Computed values

When rhombohedral perovskite TiHgO3 (R3c) is calculated with PBE, the ρ is 8.22 g/cc, the formation energy with respect to competing phases is 114 meV per atom and the atomisation energy per atom is 4.81 eV/atom. We ran PBE on La2Sb3 (I-43d) and found that its ρ is 6.29 g/cc, its formation energy with respect to competing phases is 197 meV per atom, its atomisation energy per atom is 4.15 eV/atom and its electronic density of states at the Fermi level N(E_F) is 0.15 per eV per atom. When orthorhombic MnNa2I4 (Pbam) is calculated with r²SCAN+U+rVV10, the calculated direct band gap is 3.32 eV. When Cr3CsO8 (Pnma) is measured, the volume is 15.12 Å³/atom (diffraction). When trigonal Cr3CsO8 (P-3m1) is calculated with PBE+U, the V/N is 18 Å3/atom.